Calculated properties

Within r²SCAN+D4, BiSeI (space group Pnma, No. 62) is found to have a mass per unit volume of 6.83 g cm⁻³ and an energy relative to the most stable decomposition products of -14 meV/atom. In the lab, BiSeI (Pnma) shows a density of 7.16 g/cm³ (298 K, X-ray).
the bismuth mercury beryllium fluoride BiHg2BeF7 (space group Cc, No. 9) was studied in hybrid DFT (HSE06), where its calculated energy gap equals 3.83 eV.
Na2SrCdSb2 (space group Pmc21) was studied in DFT (r2SCAN), where its magnetic moment equals 0.00 Bohr magnetons per atom.
Within hybrid DFT (HSE06), the Sr-Ca-Sn compound SrCaSn (space group Pnma, No. 62) is found to have a calculated energy gap of 0.66 eV.
the strontium palladium germanide SrPdGe3 (space group I4mm, No. 107) was studied in r²SCAN, from the optical spectrum, where its free-carrier plasma energy equals 5.26 eV.
Na3Li2Ge2S5 (space group P-1, No. 2) was studied in DFT (r2SCAN), where its average volume per atom equals 21.1 A^3/atom.
Within DFT (r2SCAN), CaHf(BO3)2 (space group R-3) is found to have a mass per unit volume of 4.97 g cm⁻³, an energy relative to the most stable decomposition products of -2 meV/atom and an atomization energy per atom of 6.98 eV atom⁻¹.
SnB2O3F2 (space group P31m, No. 157) was studied in hybrid DFT (HSE06), where its calculated energy gap equals 5.75 eV. Experimentally, it has a band gap of 5.1 eV (powder, UV-vis reflectance).
Within the Wannier-Mott model (on r²SCAN's masses and permittivity), BiBr3 (space group Cmcm) is found to have an exciton Bohr radius (Wannier-Mott model) of 10.6 Å and an exciton binding energy in the hydrogenic Wannier model of 0.108 eV.
Within r²SCAN's bands with HSE06's correction to the gap (with spin-orbit coupling), the cesium gold telluride CsAuTe (space group Pmma, No. 51) (temperature: 600, doping: 20) is found to have a calculated CBM − VBM energy difference with spin-orbit interaction (negative for overlap) of 1.65 eV.
Within DFT (PBEsol), Sr4Pt4SiP3 (space group R3, No. 146) is found to have a bulk resistivity at room temperature of 193.6 μΩ cm.
Within PBEsol, quasi-harmonic to first order, Ba4Bi3 (space group I-43d) is found to have an αL (directional mean, 300 K, PBEsol) of 18.3 ppm/°C, a thermodynamic Gruneisen parameter γth from PBEsol at room temperature of 1.47 and a PBEsol thermal pressure coefficient at room temperature of 1.49 MPa/K.
ordered Ga0.5Al0.5 (space group I4/mmm, No. 139) was studied in DFT (PBEsol), where its magnetic moment equals 0.00 Bohr magnetons per atom.
Within DFT (r2SCAN), Be2VO3F3 (space group C2, No. 5) is found to have a ΔEf of -3.03 eV atom⁻¹.
cubic perovskite KMgH3 (temperature: 300, carriers: holes, doping: 19) was studied in DFT (r2SCAN), where its hole mobility μh at room temperature along the second-highest-mobility axis (AMSET) equals 291 cm² V⁻¹ s⁻¹, its ratio of POP to total scattering rate for holes in the pristine crystal at room temperature equals 98 %, its Fröhlich scattering rate for holes in the pristine material at room temperature equals 7.8 per ps, its AMSET-calculated mobility at room temperature for a hole concentration of 10¹⁹ cm⁻³ equals 69 cm² V⁻¹ s⁻¹, its electrical conductivity σ computed with AMSET for 10¹⁹ cm⁻³ hole doping at room temperature equals 110 S/cm and its maximum p-type thermoelectric figure of merit at room temperature (assumed κL) equals 0.58.
the tungsten rhenium aluminum silicide W7ReAlSi3 (space group C2, No. 5) was studied in DFT (r2SCAN), where its mass per unit volume equals 15.14 g cm⁻³, its energy relative to the most stable decomposition products equals 108 meV/atom, its atomization energy per atom equals 6.84 eV atom⁻¹ and its DOS at EF equals 0.40 per eV per atom.